Task: estimate the DFT-PBEsol result for ZrNbCN (space group P4/mmm).
Answer: wavenumber of the lowest-lying optical phonon at the Brillouin zone centre (negative if imaginary) 203.9 cm^-1

Q: What does DFT (r2SCAN) give for ordered Pd2Ge0.5Si0.5 (space group Pmmn)?
A: The mean density of states in a window of roughly ±0.4 eV centred on EF is 0.433 states/eV per atom.

Task: estimate the MACE-MPA-0+D3(BJ) (machine-learned potential) result for ordered Si1.5Ge1.5N4 (space group Pm) (strained +1.5% in shear between [100] and [010]).
Answer: energy relative to the unstrained structure 0.589 meV per atom and shearing stress 1.104 GPa

Task: estimate the EAM (force field) result for Fe2PtCo (space group Pmmm).
Answer: K0 170 GPa

Q: What does DFT (LDA) give for Si5C (space group I-4m2) (+2% uniaxial strain along [001], other dimensions held)?
A: The mean density of states in a window of roughly ±0.2 eV centred on EF is 0.057 states/eV per atom.

Q: What does LDA (VWN) give for ordered Ta0.25Nb0.75C (space group Cmmm)?
A: The calculated energy band gap is 0.00 eV.

Task: estimate the DFT-PBEsol result for Na2KBiF6 (space group Fm-3m).
Answer: mean atomic volume 20.6 Å³ per atom

Task: estimate the HSE06@PBE result for Pb2HfSnO6 (space group R3m).
Answer: calculated direct band gap 4.546 eV

Task: estimate the MACE-MPA-0 (machine-learned potential) result for PbV3O8 (space group Cmmm).
Answer: mean atomic volume 11.3 Å³ per atom

Q: What does DFT-PBEsol give for BaCo2P2 (space group I4/mmm)?
A: The mean density of states in a window of roughly ±0.2 eV centred on EF is 0.801 states/eV per atom, the spin polarization around the Fermi energy is 23.59 % and the highest spin magnetic moment among all atomic sites is 0.311 μB.

Task: estimate the DFT-PBE result for hcp Cd ([11-20] axis strained uniaxially by +0.75%).
Answer: wavenumber of the lowest-lying optical phonon at the Brillouin zone centre (negative if imaginary) 42.52 cm^-1

Q: What does PET-OMat-S (machine-learned potential) give for β-Sn3N4?
A: The elastic constant C44 is 20.20 GPa.

Q: What does DFT-PBE give for cubic spinel CdIn2O4 ((001) biaxial strain, ε = +2.4%)?
A: The calculated energy band gap is 0.81 eV.

Q: What does DFT-PBEsol give for ordered Cd1.5Mg0.5SnO4 (space group Pm)?
A: The average electron effective mass is 0.18 m0.

Task: estimate the GW (G₀W₀@LDA) result for ordered Sn0.5Si0.5O2 (space group Cmmm) (in the unit cell of TiSiO4).
Answer: calculated energy band gap 5.60 eV

Q: What does DFT (LDA) give for ScGaN2 (space group R-3m)?
A: The wavenumber of the lowest-lying optical phonon at the Brillouin zone centre (negative if imaginary) is 136.2 cm^-1.

Task: estimate the DFT-PBEsol result for ordered Cd0.75Zn0.25S (space group Cmmm) (remark: doubtful: the gap is so narrow that the bands may be crossed or inverted).
Answer: calculated direct band gap 0.130 eV

Q: What does DFT-PBE give for TaIrSi2 (space group Pmn2_1) ((001) biaxial strain, ε = -3%)?
A: The mean density of states in a window of roughly ±0.2 eV centred on EF is 0.395 states/eV per atom, the energy relative to the unstrained structure is 27.42 meV per atom and the ⟨σ∥⟩ (tension positive) is -10.18 GPa.

Task: estimate the PET-OMAD-S (machine-learned potential) result for Mg2CdIn2SiO8 (space group Cm).
Answer: mean atomic volume 12.0 Å³ per atom

Q: What does HSE06@PBE give for anatase-type ZrO2 (space group I4_1/amd) (in the unit cell of SnO2)?
A: The calculated direct band gap is 6.044 eV.
Experiment gives unstrained ZrO2 (monoclinic, P21/c) a smallest direct gap of 5.3 eV (electron energy loss spectroscopy).

Q: What does SCAN give for NaAg4Sb2 (space group R-3m) (remark: doubtful: it includes the strain energy of another functional's geometry)?
A: The formation energy from the elements is -0.12 eV/atom.

Q: What does SevenNet-l3i5 (machine-learned potential) give for SnSi5 (space group P3m1)?
A: The Voigt–Reuss–Hill shear modulus is 37.04 GPa, the VRH-averaged elastic modulus E is 94.27 GPa, the elastic constant C11 is 122.0 GPa, the elastic constant C12 is 44.60 GPa, the elastic constant C13 is 40.17 GPa and the elastic constant C33 is 127.7 GPa.

Task: estimate the DFT-PBE result for NbWTe4 (space group P-6m2) (+1% uniaxial strain along [1-100]).
Answer: mean density of states in a window of roughly ±0.2 eV centred on EF 0.557 states/eV per atom

Task: estimate the DFT (LDA) result for Ru3NiGeSi3 (space group Pm).
Answer: calculated energy band gap 0.00 eV